NbWMo2Se8 (space group Pmm2, no. 25), +3% biaxial strain in the (010) plane / rev-vdW-DF2 / volume: 22.4 Å³/atom
SrZnF4 (space group Cmc21, no. 36) / r2SCAN+rVV10 / volume: 13.4 Å³/atom; vs experiment: SrZnF4 (I41/a): volume = 14.42 Å³/atom (diffraction)
KCdFeF6 (space group Imma) / PBE+U / volume: 17.1 Å³/atom
MgO (magnesia) (space group P63mc, no. 186) / DFT-r2SCAN / volume: 11.8 Å³/atom; vs experiment: MgO (Fm-3m): volume = 9.34 Å³/atom (diffraction)